DFT results

HfTiZn17 [R3m] | DFT (r2SCAN) | cell volume per atom 14.5 A^3/atom
InSb3 [Cmcm] | r2SCAN+rVV10 | cell volume per atom 29.2 A^3/atom
HfY₂Rb₂Se₆ [#12] | r2SCAN+rVV10 | cell volume per atom 31.1 A^3/atom
SnSc₆As₃P₂ [#12] | DFT (r2SCAN) | cell volume per atom 20.7 A^3/atom
TcPbI₆ [#12] | r2SCAN+rVV10 | cell volume per atom 44.5 A^3/atom
C₁₁H₁₃NO [#4] | r2SCAN+rVV10 | cell volume per atom 8.5 A^3/atom
ZnHSe [#12] | r2SCAN+rVV10 | cell volume per atom 20.3 A^3/atom
ordered Ba₀.₀₆₂₅Sr₀.₇₅Ca₀.₁₈₇₅ [#123] | DFT (r2SCAN) | cell volume per atom 54.9 A^3/atom
K₅Fr₂O₂Cl₃ [#139] | r2SCAN+rVV10 | cell volume per atom 30.1 A^3/atom
C₃₆H₂₆Cl₂N₂O₈ [#2] | r2SCAN+rVV10 | cell volume per atom 9.8 A^3/atom
Sr2CuWO6 [I4/mmm] | r2SCAN+U | cell volume per atom 12.5 A^3/atom; vs expt.: Sr2CuWO6 (I4/m): volume 12.32 Å³/atom (diffraction)
PaKS₃ [#148] | r2SCAN+rVV10 | cell volume per atom 29.6 A^3/atom
K2SnTa6Br18 [R-3] | r2SCAN+rVV10 | cell volume per atom 27.3 A^3/atom
InHo₃S₆ [#58] | DFT (r2SCAN) | cell volume per atom 21.0 A^3/atom
PuRbO₃Cl [#11] | r2SCAN+U | cell volume per atom 21.0 A^3/atom
YRbI₄ [#15] | r2SCAN+rVV10 | cell volume per atom 55.2 A^3/atom